With HSE06 hybrid DFT, we obtain for tetragonal Cr1 Mo1 V2 (P4/mmm) an electronic density of states near the Fermi level (within about 0.2 eV) of 0.677 states/eV per atom and an average Fermi velocity of 6.194 10⁵ m/s.
With DFT-LDA, we obtain for orthorhombic ordered Ba₀.₅Ca₀.₅HgBi₂ (Imma) (remark: doubtful) an electronic density of states near the Fermi level (within about 0.4 eV) of 0.441 states/eV per atom.
With DFT (PBEsol), we obtain for hexagonal Mo3 S8 V1 (P6̄m2) (+0.75% biaxial strain in the (0001) plane) an electronic density of states near the Fermi level (within about 0.4 eV) of 0.176 states/eV per atom, an electron spin polarization in an energy window around EF of -15.18 % and a maximum atom-resolved spin moment of 0.599 μ_B.
Calculations on hexagonal Ge1 Rh1 Sc1 (P6̄2m) (-1.6% uniaxial strain along [11-20]) with HISS yield a calculated band gap Eg of 0.0 eV.
Calculations on tetragonal Al1 Bi2 Sr1 (P4/mmm) with PET-OMAD-S (machine-learned potential) yield a formation energy of -0.3 eV per atom.
Calculations on orthorhombic ordered Mg₁.₅Zn₀.₅Cu (Cmmm) with DFT (PBEsol) yield a calculated band gap Eg of 0.0 eV.
Calculations on Al6As5Sb (P3m1) with DFT-LDA yield a hole effective mass (harmonic mean over directions) of 0.283 m₀.
With DFT (PBEsol), we obtain for Zr3Mo3Ge2Si (P-62m) an electronic density of states near the Fermi level (within about 0.2 eV) of 1.046 states/eV per atom, an arithmetic mean of the Voigt and Reuss shear moduli of 83.06 GPa, an E_VRH of 216.3 GPa, an elastic constant C11 of 285.0 GPa, an elastic constant C12 of 133.6 GPa and an elastic constant C13 of 138.9 GPa.
Calculations on rhombohedral Cs1 O3 Rb1 Sn2 (R3̄m) with MS2 yield a me* of 0.32 m₀.
With HSE06 hybrid DFT, we obtain for trigonal Cr8 Nb3 Zn1 (P3m1) a mean atomic volume of 13 A^3/atom.
Measurements on unstrained MgWO4 (wolframite, P2/c) find a band gap of 4.06 eV (direct, optical absorption). With HSE06 hybrid DFT, we obtain for huanzalaite (magnesium wolframate) (-1% uniaxial strain along [010]) a calculated direct band gap of 5.019 eV, a strain-induced change in total energy of 0.619 meV atom⁻¹ and a uniaxial tensile stress (negative in compression) of -1.810 GPa.
Calculations on monoclinic Au1 Cd1 K1 S2 (P2/c) (on the lattice of KAuCdSe2) with HSE06 hybrid DFT yield a calculated band gap Eg of 2.9 eV.
With DSH, we obtain for triclinic C₄H₈N₃O₄As (P1) a calculated direct band gap of 6.626 eV.
Calculations on monoclinic ordered NbBr₃.₅Cl₀.₅ (Cm) with PBE0-1/3 yield a calculated direct band gap of 3.137 eV.
Calculations on trigonal C6 Si2 Ta3 Ti1 (P3m1) with LAK yield an electronic density of states near the Fermi level (within about 0.4 eV) of 0.223 states/eV per atom.
Calculations on monoclinic Cr1 Nb1 Se5 (P2₁/m) with rMGGAC yield a net spin moment of 0.4 μB per atom.
With mBEEF, we obtain for trigonal Fe1 O9 Ru1 Sr3 Zr1 (P3m1) an electronic density of states near the Fermi level (within about 0.4 eV) of 0.191 states/eV per atom, an electron spin polarization in an energy window around EF of -96.92 % and a maximum atom-resolved spin moment of 1.666 μ_B.
Calculations on C5H4N2S2 (P21/m) with rVV10 yield a calculated band gap Eg of 0.4 eV.
With EAM (force field), we obtain for Zr2Co2Ni (Immm) (-0.8% biaxial strain in the (001) plane) a strain-induced change in total energy of 1.294 meV atom⁻¹ and a mean in-plane stress σ∥ (positive = tensile) of -1.776 GPa.
Calculations on PtTi4Al5 (P4/m) (+1.2% uniaxial strain along [001]) with SevenNet-l3i5 (machine-learned potential) (remark: doubtful: it relaxed to a cell whose proportions differ from the given one's by over 8%) yield a strain-induced change in total energy of 0.678 meV atom⁻¹ and a uniaxial tensile stress (negative in compression) of 1.121 GPa.
Calculations on Fe2Mn3Pt2Ni (Pmm2) (+1.5% biaxial strain in the (001) plane) with PBEsol+DMFT yield a maximum dynamically screened moment of a d shell in the paramagnetic state of 3.300 μ_B and a largest instantaneous d-electron local moment of 3.524 μ_B.
Calculations on tetragonal As1 Cs1 K2 O4 (I4̄2m) with DFT (PBEsol) (remark: without LO-TO splitting) yield a highest optical phonon frequency at Γ of 767 cm-1.
Calculations on monoclinic Cd5 Pb3 S7 Te1 (Cm) with WC yield a calculated band gap Eg of 1.6 eV.
With DD-r2SCANH, we obtain for tetragonal Ag2 Nb1 O4 Tl1 (I4̄2m) (on the lattice of Na2TlNbO4) a calculated band gap Eg of 3.8 eV.
Calculations on GdC2 (C2/c) with PET-OMat-S (machine-learned potential) (remark: without LO-TO splitting) yield a highest optical phonon frequency at Γ of 1675 cm-1.
With PET-MAD-S 1.6 (machine-learned potential), we obtain for tetragonal Ir1 Ta2 (I4/mmm) (-2% uniaxial strain along [001]) a mean atomic volume of 17 A^3/atom.
Calculations on BaSr2Ag4 (Immm) with DFT-LDA yield a calculated band gap Eg of 0.0 eV.
Calculations on orthorhombic Al1 As2 Ti5 Zr1 (Amm2) with HSE06 hybrid DFT yield a formation energy of -0.7 eV per atom.
Measurements on C10H8N2S (P-1) find a = 5.628, b = 8.359, c = 10.3 Å (120 K, X-ray diffraction, on the paper's own axes). Calculations on C10H8N2S (P-1) with r2SCAN+D3(BJ) (remark: doubtful: two programs disagree under rVV10) yield a unit-cell parameter b of 8.108 angstrom.
Calculations on Ti3Fe2Pt (P4/mmm) with PET-OMat-S (machine-learned potential) yield a mean atomic volume of 14 A^3/atom.
With MACE-MPA-0 (machine-learned potential), we obtain for rhombohedral Bi1 O3 Ti1 (R3̄c) a mean atomic volume of 13 A^3/atom.
With HSEsol, we obtain for monoclinic Co2 Ti5 (C2/c) a mean atomic volume of 15 A^3/atom.